Simulation summary

Compound  Space group  Functional  K0 [GPa]  measured
NbW3Mo2  Imma  r2SCAN  279  -
MgMn6Ge6  Cmmm  r2SCAN  72  -
C40 CrSi2  P6222  PBEsol  211  bulk modulus 172 GPa (single crystal)
Sc2O  I41/amd  r2SCAN  121  -
Ag2BeSiTe4  I-42m  r2SCAN  49  -
KY2CuS4  Cmcm  r2SCAN  58  -
Ba2LaAg5Se6  C2/m  r2SCAN  47  -
IrN2 (iridium pernitride)  P21/c  r2SCAN  367  bulk modulus 428 GPa
B2 TiBe  -  r2SCAN  130  -
Sc2O3 (scandium oxide)  R-3c  r2SCAN  189  Sc2O3 (Ia-3): bulk modulus 198 GPa (single crystal, equation of state)
CuZn7  Fm-3m  r2SCAN  99  -
CuAu-I-type GaSb0.5As0.5  -  r²SCAN+rVV10  64  -
Sr3Ag6Cd5  Immm  r2SCAN  52  -
TmFeH4  Cmcm  r2SCAN  121  -
orthorhombic yttrium manganite  -  r²SCAN+U  172  -
Y3SnSe2  C2/c  r2SCAN  70  -